Task: estimate the PBEsol result for barium on the calcium site (BaCa) in CaPdBN (P4/nmm) (site fraction 1/16).
Answer: computed gap between filled and empty levels 0.000 eV

Q: What does HSEsol give for indium on the gold site (InAu) in Au4Ag (C2/m) (site fraction 1/24)?
A: The density of states within about 0.4 eV of the Fermi level is 0.233 states/eV per atom.

Q: What does HSE06 give for K2ZrCl4Br2 (I4/m)?
A: The computed band gap is 4.60 eV.

Task: estimate the r2SCAN+rVV10 result for the (100) surface of GaI2 (C2) (12.4 Å film).
Answer: electron affinity 3.85 eV

Task: estimate the vdW-DF3-opt2 result for C (R-3m).
Answer: computed gap between filled and empty levels 0.000 eV

Q: What does r2SCAN give for Pd (palladium) (R-3m)?
A: The volume is 15.0 Å³/atom.
As measured, Pd (Fm-3m) has a volume of 14.75 Å³/atom (diffraction).

Task: estimate the HSE06 result for AgInSe2 (AISe) (R-3m).
Answer: density of states within about 0.4 eV of the Fermi level 0.174 states/eV per atom

Q: What does optPBE-vdW give for As substituting for Se (site 3 of 3) in Mo4Se7S (R3m) (1 in 14)?
A: The computed widest gap near the Fermi level is 0.562 eV and the computed gap between filled and empty levels is 0.000 eV.